Calculated properties

- pyrochlore Y2Ti2O7 [Fd-3m]: DFT-PBEsol aggregate shear modulus 106 GPa, aggregate Young's modulus 271 GPa, aggregate Poisson's ratio 0.274, elastic constant C11 352 GPa, elastic constant C12 124 GPa, elastic constant C13 124 GPa [observed: C11 329.5 GPa (single crystal, resonant ultrasound spectroscopy)]